Simulation summary

PBE+D3 predicts that Ca2AsCl [P3m1, No. 156] (remark: without LO-TO splitting) has a highest optical phonon frequency at Γ of 254 cm⁻¹.

MACE-MPA-0+D3(BJ) (machine-learned potential) predicts that Y2InGaO6 [P-6m2, No. 187] (remark: without LO-TO splitting) has a highest optical phonon frequency at Γ of 700 cm⁻¹.

PET-OMAD-S (machine-learned potential) predicts that Pt8Ge3Si5 [Pm, No. 6] (remark: without LO-TO splitting) has a highest optical phonon frequency at Γ of 390 cm⁻¹.

PET-MAD-S 1.6+D3(BJ) (machine-learned potential) predicts that Sr2SeCl2 [Ibam, No. 72] (remark: without LO-TO splitting) has a highest optical phonon frequency at Γ of 218 cm⁻¹.

GFN1-xTB (tight binding) predicts that SiSn [Pmma, No. 51] (remark: without LO-TO splitting) has a highest optical phonon frequency at Γ of 461 cm⁻¹.

DFT-PBEsol predicts that GaAl3Sb4 [Cm, No. 8] (remark: without LO-TO splitting) has a highest optical phonon frequency at Γ of 317 cm⁻¹.

PET-MAD-S 1.6 (machine-learned potential) predicts that fluorite-type CoSi2 [Fm-3m, No. 225] (-1% [111] uniaxial strain) (remark: without LO-TO splitting) has a highest optical phonon frequency at Γ of 314 cm⁻¹.

PBE+D3(BJ) gives Mo2SeTe3 [P3m1, No. 156] (+2% [11-20] uniaxial strain) (remark: without LO-TO splitting) a highest optical phonon frequency at Γ of 312 cm⁻¹.

DFT-PBE predicts that PbSnSeTe [R3m, No. 160] (remark: without LO-TO splitting) has a highest optical phonon frequency at Γ of 118 cm⁻¹.

DFT-PBEsol gives InGaN2 [P-4m2] (-3% biaxial strain in the (001) plane) (remark: without LO-TO splitting) a highest optical phonon frequency at Γ of 647 cm⁻¹.

DFT (r2SCAN) gives BiScO3 [P4mm, No. 99] (at 5 gigapascals) (remark: without LO-TO splitting) a highest optical phonon frequency at Γ of 652 cm⁻¹.

MACE-MPA-0 (machine-learned potential) predicts that NaAgSe [P4/nmm] (+1.5% biaxial strain in the (001) plane, other dimensions held) (remark: without LO-TO splitting) has a highest optical phonon frequency at Γ of 152 cm⁻¹.

DFT-PBE gives calcite LuBO3 (remark: without LO-TO splitting) a highest optical phonon frequency at Γ of 1205 cm⁻¹.

PET-OMat-S (machine-learned potential) gives TiNb5 [P2/m, No. 10] (remark: without LO-TO splitting) a highest optical phonon frequency at Γ of 177 cm⁻¹.

DFT-PBE predicts that HfTiO4 [P-4m2, No. 115] (cell parameters taken from HfZrO4) (remark: without LO-TO splitting) has a highest optical phonon frequency at Γ of 615 cm⁻¹.

PET-MAD-S 1.6+D3(BJ) (machine-learned potential) predicts that ZrTiO4 [Cmmm, No. 65] (-1.5% [001] uniaxial strain) (remark: without LO-TO splitting) has a highest optical phonon frequency at Γ of 803 cm⁻¹. In the lab, unstrained ZrTiO4 (zirconium titanate, Zr/Ti disordered, Pbcn) shows a highest zone-centre phonon of 790 cm⁻¹ (powder, Raman spectroscopy).